compound & symmetry & method & remark & result & experiment \\
\hline
KNiAsO4 & R-3 & PBEsol+DMFT at 600 K, paramagnetic & - & maximum instantaneous local moment along a single axis (DMFT) 1.91 μ_B; largest long-time local moment (z component, paramagnetic DMFT) 1.9 μ_B; paramagnetic bandgap Eg calculated with DMFT 4.5 eV & - \\
MgMnO6Pr2 & R-3 & PBEsol+DMFT at 600 K, paramagnetic & 4f moments left out; 4f levels left out & maximum instantaneous local moment along a single axis (DMFT) 3.14 μ_B; largest long-time local moment (z component, paramagnetic DMFT) 2.9 μ_B; paramagnetic bandgap Eg calculated with DMFT 2.9 eV & - \\
Mn5O8 & C2/m & PBEsol+DMFT at 600 K, paramagnetic & - & maximum instantaneous local moment along a single axis (DMFT) 4.83 μ_B; largest long-time local moment (z component, paramagnetic DMFT) 4.8 μ_B; paramagnetic bandgap Eg calculated with DMFT 2.6 eV & - \\
Br7Cr3Se & P3m1 & PBEsol+DMFT at 600 K, paramagnetic & - & maximum instantaneous local moment along a single axis (DMFT) 3.36 μ_B; largest long-time local moment (z component, paramagnetic DMFT) 3.2 μ_B; paramagnetic bandgap Eg calculated with DMFT 1.3 eV & - \\
orthorhombic BiFeO3 & - & PBEsol+DMFT at 600 K, paramagnetic & - & maximum instantaneous local moment along a single axis (DMFT) 4.72 μ_B; largest long-time local moment (z component, paramagnetic DMFT) 4.7 μ_B; paramagnetic bandgap Eg calculated with DMFT 3.1 eV & - \\
CrFeO4Zn spinel & Imma & PBEsol+DMFT at 600 K, paramagnetic & - & maximum instantaneous local moment along a single axis (DMFT) 4.77 μ_B; largest long-time local moment (z component, paramagnetic DMFT) 4.7 μ_B; paramagnetic bandgap Eg calculated with DMFT 2.3 eV & - \\
B2Li2Mn3O7 & Cc & PBEsol+DMFT at 600 K, paramagnetic & - & maximum instantaneous local moment along a single axis (DMFT) 4.85 μ_B; paramagnetic bandgap Eg calculated with DMFT 4.2 eV & - \\
BrCa2FeO3 & P4/nmm & PBEsol+DMFT at 600 K, paramagnetic & - & maximum instantaneous local moment along a single axis (DMFT) 4.65 μ_B; largest long-time local moment (z component, paramagnetic DMFT) 4.6 μ_B; paramagnetic bandgap Eg calculated with DMFT 2.5 eV & - \\
Br6CrRu & P2/m & PBEsol+DMFT at 600 K, paramagnetic & - & maximum instantaneous local moment along a single axis (DMFT) 3.36 μ_B; largest long-time local moment (z component, paramagnetic DMFT) 3.2 μ_B & - \\
Cl4CoRb2 & Pnma & PBEsol+DMFT at 600 K, paramagnetic & - & maximum instantaneous local moment along a single axis (DMFT) 2.88 μ_B; largest long-time local moment (z component, paramagnetic DMFT) 2.9 μ_B; paramagnetic bandgap Eg calculated with DMFT 4.0 eV & - \\
LuMnO3 & Pnma & PBEsol+DMFT at 600 K, paramagnetic & - & maximum instantaneous local moment along a single axis (DMFT) 3.96 μ_B; largest long-time local moment (z component, paramagnetic DMFT) 3.9 μ_B; paramagnetic bandgap Eg calculated with DMFT 1.3 eV & LuMnO3 (P63cm): band gap = 1.1 eV (single crystal, onset of optical conductivity) \\
CrF7Li4 & F-43m & PBEsol+DMFT at 600 K, paramagnetic & - & maximum instantaneous local moment along a single axis (DMFT) 3.02 μ_B; largest long-time local moment (z component, paramagnetic DMFT) 2.9 μ_B; paramagnetic bandgap Eg calculated with DMFT 4.7 eV & - \\
Pb2CoTeO6 & R-3 & PBEsol+DMFT at 600 K, paramagnetic & - & maximum instantaneous local moment along a single axis (DMFT) 2.88 μ_B; largest long-time local moment (z component, paramagnetic DMFT) 2.8 μ_B; paramagnetic bandgap Eg calculated with DMFT 2.3 eV & - \\
KMnCl3 & Pm-3m & PBEsol+DMFT at 600 K, paramagnetic & - & maximum instantaneous local moment along a single axis (DMFT) 4.85 μ_B; largest long-time local moment (z component, paramagnetic DMFT) 4.8 μ_B; paramagnetic bandgap Eg calculated with DMFT 4.2 eV & - \\
Ag2CrCs2S4 & P42/mcm & PBEsol+DMFT at 600 K, paramagnetic & - & maximum instantaneous local moment along a single axis (DMFT) 2.58 μ_B; largest long-time local moment (z component, paramagnetic DMFT) 2.1 μ_B; paramagnetic bandgap Eg calculated with DMFT 0.4 eV & - \\
Sr2CrSbO6 & C2/m & PBEsol+DMFT at 600 K, paramagnetic & - & maximum instantaneous local moment along a single axis (DMFT) 3.06 μ_B; largest long-time local moment (z component, paramagnetic DMFT) 2.9 μ_B; paramagnetic bandgap Eg calculated with DMFT 2.1 eV & - \\